Simulation summary

Q: What does r2SCAN give for Br1 Mg1 Sb1 Te2 in C2/m, No. 12?
A: The lowest optical phonon at the zone centre (negative if imaginary) is 39.42 cm⁻¹.

Q: What does PET-OMAD-S (machine-learned potential) give for WZ indium arsenide (remark: without LO-TO splitting)?
A: The highest zone-center phonon is 209 cm-1.
Experimentally, InAs (P63mc) has a highest zone-centre phonon of 217.2 cm⁻¹ (nanostructure, 78 K, Raman scattering).

Q: What does r2SCAN give for As2 C1 N1 V4 in P-3m1, No. 164?
A: The formation energy is -0.75 eV/atom.

Task: estimate the SevenNet-0 (machine-learned potential) result for Ni2 Pt1 Ti1 in Cmcm, No. 63 (remark: without LO-TO splitting).
Answer: highest zone-center phonon 249 cm-1

Task: estimate the B3LYP result for B1 Cl1 Mg2 N2 in C2/c, No. 15.
Answer: bulk modulus 72 GPa

Task: estimate the r2SCAN result for As2 Ga3 P1 in I-4m2, No. 119 ((001) in-plane biaxial strain of -1.2%).
Answer: lowest optical phonon at the zone centre (negative if imaginary) 69.10 cm⁻¹, mean lattice thermal conductivity at 300 K 37.75 W/(m K), lattice thermal conductivity across the c axis at 300 K 40.73 W/(m K) and mean lattice thermal conductivity at 300 K with a single isotope of each element 38.63 W/(m K)

Q: What does HSE06 give for Al1 Ca2 Nb1 O6 in I4/m, No. 87 (in the unit cell of Sr2AlNbO6)?
A: The calculated smallest direct gap is 4.811 eV.

Task: estimate the GFN1-xTB (tight binding) result for ordered AlP0.8Sb0.2 in I-4, No. 82 ((001) in-plane biaxial strain of -1.5%).
Answer: volume 21.5 Å³/atom

Task: estimate the PBEsol result for Li4NI in R-3m.
Answer: calculated smallest direct gap 1.913 eV

Q: What does PBEsol give for MgAg3 in P63/mmc (on the lattice of PdAg3)?
A: The resistivity at 300 K is 2.9 μΩ cm.

Task: estimate the HSE06+BSE result for calcium hexafluorotitanate in Fm-3m, No. 225 (+2% axial strain in the [110] direction).
Answer: binding energy of the lowest direct exciton 3.770 eV, energy of the lowest bright exciton 4.490 eV and refractive index at 589 nm with excitons 1.564

Task: estimate the r2SCAN result for hexagonal lanthana in P-3m1, No. 164 (-3% axial strain in the [11-20] direction).
Answer: volume 16.4 Å³/atom
As measured, unstrained La2O3 (Ia-3) has a volume of 18.62 Å³/atom (diffraction).

Q: What does r2SCAN give for As2 Ca1 Ni1 V1 in I-4m2, No. 119?
A: The bulk modulus is 71 GPa.

Task: estimate the HSE06 result for ScAuF6 in R-3.
Answer: formation energy -2.30 eV/atom

Q: What does N12 give for Bi1 I2 P1 S2 in Pm, No. 6?
A: The calculated smallest direct gap is 1.026 eV.

Task: estimate the TM result for Hf1 Mo1 Se3 Te1 in P3m1, No. 156 (remark: doubtful: it includes the strain energy of another functional's geometry).
Answer: formation energy -0.76 eV/atom

Q: What does MACE-MPA-0 (machine-learned potential) give for Ag2 Cu2 Se4 Ti1 in I-42m, No. 121?
A: The bulk modulus is 48 GPa.

Q: What does LDA give for VIr3 in Pm-3m?
A: The volume is 13.4 Å³/atom.
In experiments on it, the volume is 13.85 Å³/atom (diffraction).

Task: estimate the PET-MAD-S 1.6 (machine-learned potential) result for Ag1 In1 Y6 Zn4 in I4/mmm, No. 139.
Answer: formation energy -0.44 eV/atom

Q: What does r2SCAN give for BAl4As4Sb in I-4m2 (+4.5% shear strain between [100] and [001])?
A: The energy relative to the unstrained cell is 7.667 meV/atom and the shear stress is 2.459 GPa.

Task: estimate the PBEsol result for Ag1 Ba4 Zn1 in P4/mmm, No. 123.
Answer: resistivity at 300 K 65.3 μΩ cm

Q: What does PBEsol give for Cu1 La1 Y2 in P4/mmm, No. 123?
A: The resistivity times mean free path, ρλ (mean over directions) is 11.54 10⁻¹⁶ Ω m², the resistivity times mean free path, ρλ (in the basal plane) is 9.759 10⁻¹⁶ Ω m², the resistivity times mean free path, ρλ (along c) is 18.16 10⁻¹⁶ Ω m², the Poisson's ratio (Hill average) is 0.275, the longitudinal speed of sound in a polycrystal is 3.620 km/s and the transverse speed of sound in a polycrystal is 2.017 km/s.

Q: What does HSE06 give for In1 Pd1 Rh1 Zn1 in F-43m, No. 216 (in the unit cell of CdRhPdZn)?
A: The density of states within about 0.2 eV of the Fermi level is 0.374 states/eV per atom and the mean Fermi velocity is 6.562 10⁵ m/s.

Task: estimate the PET-MAD-S 1.6 (machine-learned potential) result for B6 Nb1 W2 in R-3m, No. 166.
Answer: shear modulus (Hill average) 136.7 GPa, Young's modulus (Hill average) 341.0 GPa, highest zone-centre vibration of the computed cell 878.8 cm⁻¹, Poisson's ratio (Hill average) 0.248, longitudinal speed of sound in a polycrystal 6.130 km/s and transverse speed of sound in a polycrystal 3.550 km/s